* AlBN2 [R3m], +0.5% uniaxial strain along [0001]: SCAN average electron effective mass 0.42 m_e
* wurtzite BeO [P63mc]: MACE-MPA-0+D3(BJ) (machine-learned potential) E_f -2.91 eV atom⁻¹ [lab value: formation enthalpy = -610.9 kJ/mol (hexagonal, 293 K)]
* Al3PAsSb [Cm]: PET-OMat-S (machine-learned potential) lowest zone-center optical phonon frequency (negative if imaginary) 45.36 cm-1
* Ce2SnPbO6 [R3]: r2SCAN (remark: doubtful: this method may have relaxed the cell to another structure than the given one) E_f -2.57 eV atom⁻¹
* geikielite (MgTiO3), on the lattice of MgGeO3: HSEsol calculated smallest direct gap 5.405 eV [lab value: unstrained MgTiO3 (geikielite, R-3): band gap = 3.7 eV]
* half-Heusler ZrCoBi, -1.5% uniaxial strain along [001]: GW (G₀W₀@PBEsol) calculated bandgap 1.17 eV
* anti-K2NiF4-type Ca4Sb2O, -2% biaxial strain in the (001) plane: PBE0@PBE calculated smallest direct gap 2.612 eV
* BaHfPCl [R3m]: PBEsol lattice constant a 3.949 Å, lattice constant c 21.37 Å, mass density 6.598 g/cm3, average nearest-neighbor distance 2.730 Å
* 4H-SiC [P63mc]: PBEsol static k value 10.6 [lab value: static permittivity = 10 (4H)]
* TiNb2N3 [Immm]: PBE N(E) within ~0.2 eV of EF 0.449 states/eV per atom
* Ba2TiSnO6 [P4/mmm]: PBEsol E_f -2.74 eV atom⁻¹
* ordered TiSi0.5Sn0.5 [Pmmm]: PET-OMat-S (machine-learned potential) E_f -0.29 eV atom⁻¹
* YGaAlN3 [Cm]: PBEsol orientationally averaged effective hole mass (harmonic average) 1.223 m_e
* BaH2 [P-62m]: PBE calculated bandgap 3.10 eV
* PtTe2 [P-3m1], at 1.5 GPa: LDA volume per atom 23.4 Å3/atom [lab value: PtTe2 (P-3m1) at ambient pressure: volume = 24.43 Å³/atom (diffraction)]
* TiPtSi [Pnma], -4.5% biaxial strain in the (001) plane: PET-MAD-S 1.6 (machine-learned potential) volume per atom 14.1 Å3/atom